Lattice constant a: calculated and measured

V4AlC3 MAX phase (P63/mmc): lab: 2.93 Å | calculated: PBE 2.922 Å
V3Rh (Pm-3n): lab: 4.784 Å (A15) | calculated: PBEsol 4.719 Å; PBE 4.774 Å; r2SCAN 4.752 Å
Sn4P3 (R-3m): lab: 3.968 Å (hR7); 3.968 Å (As3Sn4 type, X-ray diffraction) | calculated: rev-vdW-DF2 3.995 Å; PBE 4.01 Å; PBEsol 3.952 Å
CeRuPO (P4/nmm): lab: 4.027 Å (tetragonal ZrCuSiAs type, powder XRD); 4.028 Å (tetragonal ZrCuSiAs type, powder X-ray diffraction) | calculated: PBEsol 3.971 Å; PBE 4.016 Å